When YCu<sub>2</sub>Sn<sub>2</sub> intermetallic [No. 129] is calculated with r²SCAN, the magnetic moment is 0.00 μB per atom.
We ran r²SCAN on Li1 S8 Sb5 [No. 2] and found that its clamped-ion dielectric permittivity ε(∞) is 9.63.
When KSb [P212121] is calculated with r2SCAN+rVV10, the formation energy is -0.56 eV atom⁻¹. When KSb (P21/c) is measured, the formation enthalpy is -83 kJ/mol (298 K, thermochemical tables).
When CuAu-ordered CuAlSe<sub>2</sub> [No. 115] (temperature: 300, carriers: holes, doping: 19) is calculated with AMSET in r2SCAN with spin-orbit coupling, the μ<sub>h</sub> (AMSET, 300 K) is 46 cm² V⁻¹ s⁻¹ and the p-type Seebeck coefficient S (10¹⁹ cm⁻³, 300 K, AMSET) is 357 uV/K.
When tantalum telluride (Ta<sub>2</sub>Te) [No. 129] is calculated with r²SCAN, the electrical resistivity at 300 K is 243.3 uOhm cm.
We ran HSE06+D3 on zinc indium sulfide (ZnIn<sub>2</sub>S<sub>4</sub>) [No. 160] and found that its formation energy is -0.72 eV atom⁻¹.
When Al1 S1 Si1 Y1 [No. 156] is calculated with r²SCAN, the formation energy is -1.10 eV atom⁻¹.
When thallium actinium silver telluride (Tl<sub>2</sub>AcAgTe<sub>3</sub>) [No. 160] is calculated with r2SCAN+rVV10, the formation energy is -0.84 eV atom⁻¹.
When scandium copper cadmium phosphide (ScCuCdP<sub>2</sub>) [No. 156] is calculated with r2SCAN+rVV10, the formation energy is -0.71 eV atom⁻¹.
When PtCuBi intermetallic [No. 216] is calculated with r2SCAN+rVV10, for the best-conducting or the mean polarisation, the first plasmon energy E<sub>p</sub> (best-conducting or mean polarisation) is 14.10 eV.
When Li4SrSb2 [R-3m] (temperature: 600, bands: hse06, doping: 20) is calculated with Boltzmann transport with scattering in proportion to the density of states (r2SCAN's bands fitted to HSE06's, with spin-orbit coupling), the Seebeck coefficient at 600 K and an electron concentration of 10²⁰ cm⁻³ with a scattering rate proportional to the density of states is -163 uV/K and the thermopower at p = 10²⁰ cm⁻³ and T = 600 K with a scattering rate proportional to the density of states is 65 uV/K.
When Pd3AgH [Pm-3m] is calculated with r²SCAN, the highest Γ-point phonon frequency without LO–TO splitting is 303 1/cm, the wavenumber of the softest optical phonon is 128 1/cm and the H Einstein frequency (other atoms held fixed) is 283 1/cm.
We ran LDA on rhenium beryllium aluminum silicide (Re<sub>2</sub>BeAlSi<sub>2</sub>) [No. 99] and found that its attenuation length at a wavelength of 30.4 nm from time-dependent DFT is 46.7 nm, its attenuation length at a wavelength of 58.4 nm from time-dependent DFT is 13.0 nm, its 30.4 nm reflectivity calculated with time-dependent DFT is 0.26 % and its 58.4 nm reflectivity calculated with time-dependent DFT is 35.3 %.
We ran r²SCAN on Zr4ZnP [P4/mcc] and found that its calculated electronic band gap is 0.00 eV.
We ran GGA-PBE on Sr<sub>6</sub>PdPt intermetallic [No. 149] and found that its volume per atom is 44.0 Å³/atom.
When C2 Nb3 S1 [No. 160] is calculated with r²SCAN, the formation energy is -0.82 eV atom⁻¹.
We ran GGA-PBEsol on V<sub>2</sub>CAs MAX phase and found that its electrical resistivity at 300 K is 27.6 uOhm cm. Experimentally, it has a resistivity of 64 μΩ cm (211 MAX phase, 300 K).
When scandium hafnium nickel germanide (Sc<sub>2</sub>HfNi<sub>2</sub>Ge<sub>3</sub>) [No. 63] is calculated with r²SCAN, the ρ is 7.74 g/cc, the energy relative to competing phases is 39 meV per atom, the cohesive energy per atom is 5.22 eV atom⁻¹ and the electronic density of states at the Fermi level N(E<sub>F</sub>) is 0.62 per eV per atom.
We ran r2SCAN+rVV10 on BaZn<sub>2</sub> intermetallic [No. 227] and found that its volume per atom is 24.5 Å³/atom.
When CaF [P4/nmm] is calculated with r²SCAN, the magnetic moment is 0.00 μB per atom.
When NbNiGa [Cmcm] is calculated with r²SCAN, the modulus of rigidity (G) is 101 GPa and the Young's modulus E is 258 GPa.
We ran HSE06 on Zn2BeTe3 [Cc] and found that its volume per atom is 26.6 Å³/atom.
We ran derived from perturbation theory for the dielectric response (r2SCAN) on lead mercury telluride (Pb<sub>4</sub>HgTe<sub>5</sub>) [No. 156] and found that its largest principal refractive index is 4.38 and its average Pb BEC is 4.45 e.
We ran GGA-PBEsol on platinum zinc aluminum silicide (Pt<sub>2</sub>ZnAl<sub>2</sub>Si) [No. 115] and found that its resistivity of a square wire of width 8 nm at 300 K is 22.3 uOhm cm.
When VWP2 [Imm2] (wavelength: 633, thickness: 10) is calculated with PBEsol, from the optical spectrum, the intraband plasma frequency is 4.14 eV.
When Na2AuBi [Cmcm] (temperature: 600, carriers: electrons, doping: 19) is calculated with derived from strained cells' stresses (r2SCAN+rVV10), the longitudinal speed of sound is 2.5 km s⁻¹.
We ran r2SCAN, harmonic on TiZnAl<sub>2</sub> intermetallic [No. 123] and found that its lowest zone-centre optical mode frequency calculated with r2SCAN (negative if imaginary) is 184 1/cm, its highest zone-centre mode frequency from r²SCAN, neglecting LO–TO splitting is 361 1/cm, its minimum r2SCAN phonon frequency at cell-doubling zone-boundary points (negative if imaginary) is 130 1/cm, its max. imag. phonon freq. (r2SCAN, listed as negative, 0 if none) is 0 1/cm, its highest frequency in the r²SCAN phonon dispersion is 392 1/cm and its centre of gravity of the r²SCAN vibrational density of states is 239 1/cm.
When zinc nickel manganese oxide (ZnNi<sub>2</sub>MnO<sub>6</sub>) [No. 146] is calculated with r2SCAN+U, the largest local moment is 2.63 μB, the magnetic polarization J is 0.00 T and the E(lowest non-FM order) − E(FM) is -28 meV per magnetic atom.
When lithium bismuth chloride (LiBiCl<sub>4</sub>) [No. 88] is calculated with r²SCAN, the clamped-ion dielectric permittivity ε(∞) is 4.27.
When lanthanum nickel hydride (LaNi<sub>2</sub>H<sub>4</sub>) [No. 65] is calculated with r²SCAN, the magnetic moment is 0.00 μB per atom.
We ran r2SCAN+rVV10 on As1 K2 S3 Tl1 [No. 198] and found that its magnetic moment is 0.00 μB per atom.
We ran HSE06 on strontium copper iodide (SrCuI<sub>3</sub>) [No. 119] and found that its formation energy is -1.18 eV atom⁻¹.